* Sc$_3$O$_3$(AsO$_4$) in R3m: HSE06 hybrid DFT theoretical energy band gap 6.32 eV
* GaSiO$_3$ in C2/c: HSE06 hybrid DFT theoretical energy band gap 4.25 eV
* Pb$_2$TeCl$_2$ in Pnma: HSE06 hybrid DFT theoretical energy band gap 2.00 eV
* InGeS$_3$ in P$\bar{3}$1m: G0W0 with spin-orbit coupling theoretical energy band gap 2.16 eV
* Sr$_3$Sc$_4$O$_9$ in R3: HSE06 hybrid DFT theoretical energy band gap 5.07 eV
* alpha-BaZn2As2 in Pnma: HSE06 hybrid DFT theoretical energy band gap 0.76 eV [experiment: BaZn2As2 (tetragonal ThCr2Si2-type (beta), I4/mmm): band gap = 0.23 eV (ceramic, four-probe dc conductivity)]
* BiZn$_8$O$_5$(BO$_3$)$_2$(OH)$_3$ in C2: r²SCANh theoretical energy band gap 2.08 eV
* Mg$_3$Ag$_6$Ga in P2$_1$/m: r2SCAN meta-GGA theoretical energy band gap 0.00 eV
* CaHfIr in P4/nmm: r2SCAN meta-GGA theoretical energy band gap 0.00 eV
* BaP$_2$ in P2$_1$/c: HSE06 hybrid DFT theoretical energy band gap 1.12 eV
* HgZnO$_2$ in R$\bar{3}$m, non-spin-polarized: r²SCANh theoretical energy band gap 2.01 eV
* antifluorite Mg$_2$Si: GW (G0W0@r²SCAN) theoretical energy band gap 0.77 eV [experiment: band gap = 0.77 eV (cubic)]